Computed values

ScAl3N4 (Pm-3m) was studied in RPBE, where its volume equals 10 Å³/atom. Within PBE, tetragonal Br2Cs5O2Rb (I4/mmm, tetragonal) is found to have a volume of 40 Å³/atom. Within PBE, W2MoSi3Ge3 (C2) is found to have a volume of 15 Å³/atom. cubic Mg2Sn was studied in PET-OMAD-S (machine-learned potential), where its volume equals 25 Å³/atom. Experiment gives it a volume of 25.80 Å³/atom (diffraction). triclinic GeN4O2Si2Zr (P1, triclinic) was studied in MACE-MPA-0 (machine-learned potential), where its volume equals 14 Å³/atom. Within PBE, orthorhombic K4P3 (Cmcm, orthorhombic) is found to have a volume of 31 Å³/atom. Measurements on it find a volume of 29.86 Å³/atom (diffraction). LiF (Fm-3m) was studied in SevenNet-0+D3(BJ) (machine-learned potential), where its volume equals 8 Å³/atom. Measurements on it find a volume of 8.17 Å³/atom (diffraction). zincblende Si0.5Ge0.5 was studied in PBE+D2, where its volume equals 21 Å³/atom. NiCuIn (P3m1) was studied in PBE, where its volume equals 15 Å³/atom. Within PET-OMat-S (machine-learned potential), orthorhombic La3Sn7 (Cmmm, orthorhombic) is found to have a volume of 29 Å³/atom. In the lab, it shows a volume of 28.15 Å³/atom (293 K, diffraction). orthorhombic Ge2Pt (Pnnm, orthorhombic) was studied in PET-OMat-S (machine-learned potential), where its volume equals 18 Å³/atom. Experiment gives it a volume of 17.39 Å³/atom (diffraction). TiS2 (P-3m1) was studied in PBE+D3(BJ), where its volume equals 18 Å³/atom. When TiS2 (P-3m1) is measured, the volume is 19.14 Å³/atom (diffraction). orthorhombic O5TiW (Pmm2, orthorhombic) was studied in SevenNet-l3i5 (machine-learned potential) (remark: doubtful), where its volume equals 12 Å³/atom. Within LDA, cubic ordered InSe0.75S0.25 (Pm-3m, cubic) is found to have a volume of 23 Å³/atom. Within MACE-MPA-0 (machine-learned potential), YScB4 (Pmmm) is found to have a volume of 11 Å³/atom. Within PBEsol, CoPtGeSi (Pmn21) is found to have a volume of 14 Å³/atom. Within PBE, rhombohedral Hf3Sb2W3 (R32, rhombohedral) is found to have a volume of 19 Å³/atom. rhombohedral Cl6Cs2GaNa (R-3m, rhombohedral) was studied in PBEsol, where its volume equals 28 Å³/atom. cubic CoN (F-43m, cubic) was studied in PET-OMat-S (machine-learned potential), where its volume equals 10 Å³/atom. Within PET-OMAD-S (machine-learned potential), orthorhombic Si8TaW2Zr (C222, orthorhombic) is found to have a volume of 14 Å³/atom. Within PET-OMat-S (machine-learned potential), monoclinic ordered TiGe0.5Si1.5 (C2, monoclinic) is found to have a volume of 15 Å³/atom. tetragonal LiTi (P4/nmm, tetragonal) was studied in PW91, where its volume equals 18 Å³/atom. Within PBE, rock-salt BaS (Fm-3m) is found to have a volume of 33 Å³/atom. Measurements on it find a volume of 32.58 Å³/atom (diffraction). trigonal Pb3S2Se (P-3m1, trigonal) was studied in PBEsol, where its volume equals 26 Å³/atom.